| Crystal | Space group | Case | expt. | Method | Remark | Result |
|---|---|---|---|---|---|---|
| monoclinic ordered RuGe0.5Si0.5 | #4 | - | - | GGA-PBE | - | density 9.002 g/cm³; mean distance to the nearest neighbour 2.428 Å; lattice constant a 4.806 Å; lattice constant b 4.817 Å; lattice constant c 4.827 Å; β of the conventional cell 91.06 ° |
| tetragonal CoCuAl2 | #123 | - | - | GGA-PBE | - | volume 13 Å³ per atom |
| rhombohedral RbZn2BO3H2 | #155 | - | - | GGA-PBE | - | formation energy -1.3 eV per atom |
| Zr3GeO8 | I-42m | +1.6% biaxial strain in the (001) plane, other dimensions held | - | HSE06@PBE | - | calculated smallest direct gap 5.948 eV |
| rhombohedral Li2TiWO6 | #146 | ε = +2.4% along [0001], all other strain components zero | - | HSE | - | calculated smallest direct gap 4.305 eV |
| Fe3NiCr2O8 | C2/m | - | - | PBE+U | - | calculated gap between filled and empty bands at the mesh's k-points, which can be wider than the band gap (0 if under 0.1 eV) 1.39 eV |
| B20 NiSi | P213 | - | NiSi (Pnma): formation enthalpy -86.3 kJ/mol | RPBE | - | formation energy -0.4 eV per atom |
| hexagonal CoNiP | #189 | - | - | GGA-PBE | - | formation energy -0.5 eV per atom |
| MoCrO4 | Cmm2 | +2% uniaxial strain along [100] | - | MACE-MPA-0 (machine-learned potential) | doubtful: it relaxed to a cell whose proportions differ from the given one's by over 8% | energy relative to the unstrained cell 5.463 meV/atom; uniaxial stress, positive in tension 7.795 GPa |
| trigonal K2AgI3 | #164 | - | - | GGA-PBEsol | doubtful | hole mass (harmonic mean over directions) 1.085 m_e |
| monoclinic ScB7N8 | #8 | uniaxial strain ∥ [010]: +3% | - | PBE+D3(BJ) | - | volume 10 Å³ per atom |
| cubic manganese orthosilicate (Mn2SiO4) | #227 | - | - | GGA-PBEsol | not the ground state; doubtful | density of states within about 0.4 eV of the Fermi level 0.247 states/eV per atom; spin polarisation near the Fermi level 46.36 % |
| 2H-SiC | P63mc | started as wurtzite | SiC (cubic, beta, F-43m): formation enthalpy -65.3 kJ/mol (298.15 K) | GGA-PBEsol | - | formation energy -0.3 eV per atom |
| trigonal TaWS2Se2 | #156 | - | - | DFT-LDA | - | density of states within about 0.4 eV of the Fermi level 0.349 states/eV per atom |
| LaFePtSn2 | I-4m2 | - | - | GGA-PBE | - | magnetic moment 0.5 μB per atom |
| trigonal Ge2Ga2Te5 | #164 | - | - | GGA-PBEsol | doubtful | density of states within about 0.2 eV of the Fermi level 0.356 states/eV per atom |
| trigonal GaAlBN3 | #156 | - | - | HSE06@PBE | - | calculated band gap 4.3 eV |
| trigonal GeMoCSn | #156 | - | - | SevenNet-l3i5 (machine-learned potential) | - | volume 19 Å³ per atom |
| orthorhombic Na3Ag2F5 | #71 | uniaxial strain ∥ [001]: -1% | - | GGA-PBE | - | lattice constant a 3.394 Å; lattice constant b 4.868 Å; lattice constant c 17.28 Å; density 4.417 g/cm³; mean distance to the nearest neighbour 2.373 Å; shortest distance from Na to its first shell of neighbours 2.305 Å |
| orthorhombic NbNCl | #31 | - | - | r²SCAN | - | density of states within about 0.2 eV of the Fermi level 0.346 states/eV per atom |
| trigonal lanthanum yttrium sulfide (LaYS3) | #156 | uniaxial strain ∥ [11-20]: +1% | unstrained LaYS3 (P21/m): band gap 2.0 eV (at an unstated temperature) | GW (G₀W₀@PBE) | - | calculated smallest direct gap 3.059 eV |
| orthorhombic HgFeGe2O6 | #21 | - | - | PBE+U | - | volume 17 Å³ per atom |
| orthorhombic ordered Sn0.125Ge0.125Si0.75 | #38 | - | - | r²SCAN | - | volume 22 Å³ per atom |
| monoclinic Zr3CN2 | #12 | C2/m-ordered, unlike-pair fraction 50% | - | TPSS | doubtful: it includes the strain energy of another functional's geometry | energy relative to the C2/m order with 44% unlike pairs 0.182 meV/atom |